{"formula": "Cs2KRbAg2Sb2", "sg": "Pm", "xc": "DFT-LDA", "remark": "doubtful: it includes the strain energy of another functional's geometry", "formation energy [eV atom⁻¹]": -0.36}
{"formula": "LaPdPb2Si", "sg": "No. 107", "xc": "r2SCAN meta-GGA", "volume [A^3/atom]": 24.7}
{"formula": "1T-hafnium diselenide", "sg": "No. 164", "case": "-2% axial strain in the [0001] direction", "xc": "r²SCAN+D3(BJ)", "calculated Eg^dir [eV]": 1.654, "expt.": "unstrained HfSe2 (1T, P-3m1): smallest direct gap = 2.02 eV (reflectivity)"}
{"formula": "Hf2TiS2Se4", "sg": "No. 156", "case": "biaxial ε∥ = -1.5%, (0001) plane", "xc": "HSE06+D3(BJ)", "remark": "doubtful", "calculated Eg^dir [eV]": 0.803}